Calculated properties

- GaPO₄ [#20], (110) surface, 4.8 Å thick film: HSE06@PBE CBM depth below vacuum 3.24 eV
- ordered Cd₀.₅Hg₀.₅Te, (11-20) slab, parent-cubic {110} orientation, thickness of about 7 Å, with replacement of the outermost tellurium by selenium: AM05 CBM depth below vacuum 4.47 eV
- Ga₂AlP₂Sb, (11-20) slab, ca. 8 Å thick, in the ordered crystal's own setting: TPSS CBM depth below vacuum 4.09 eV
- wurtzite HgTe, (10-10) surface, 8.0 Å thick film: PBEsol CBM depth below vacuum 4.21 eV [experiment: HgTe (F-43m): electron affinity = 5.5 eV]
- clinopyroxene MgGeO₃ [#15], (001) surface, 5.1 Å thick film: vdW-DF CBM depth below vacuum 3.70 eV
- MgZn3O4 [Amm2], (010) surface, 7.8 Å film: PBEsol CBM depth below vacuum 5.88 eV
- orthorhombic tridymite (SiO2) [C2221], (110) surface, 13.1 Å film: HSE06@PBE CBM depth below vacuum 4.14 eV [experiment: SiO2 (amorphous): electron affinity = 0.9 eV (298 K)]
- ε-InSe, two-dimensional crystal, 2-layer stack: LDA CBM depth below vacuum 4.94 eV [experiment: InSe (layered, R3m): electron affinity = 4.45 eV (few layers)]
- ordered Mg₀.₅Cd₀.₅Cl₂, V_Cl⁰ (next to 1 Cd and 2 Mg) in a sheet, 24 atoms/cell: PBEsol (remark: doubtful) CBM depth below vacuum 4.62 eV
- In2SeS [Cm], sheet, 3 layers: PBE+D3(BJ) CBM depth below vacuum 3.99 eV
- Al₆TeSe₃S₂, two-dimensional crystal: r2SCAN+D4 (remark: doubtful) CBM depth below vacuum 3.78 eV
- zhangpeishanite (BaFCl), (100) surface, 8.7 Å thick film: PBE CBM depth below vacuum 1.18 eV
- WSSe [#160], two-dimensional crystal, 3-layer stack: SCAN (remark: doubtful) CBM depth below vacuum 5.35 eV
- PdPtBr4, sheet: HSE06 (remark: doubtful) CBM depth below vacuum 4.40 eV
- ordered AlP₀.₆As₀.₄ [#44], (100) surface, 5.9 Å thick film: PBE+D3 CBM depth below vacuum 5.29 eV
- GeBi₂Te₄ [#160], two-dimensional crystal, 1 layer thick: LDA (remark: doubtful) CBM depth below vacuum 5.15 eV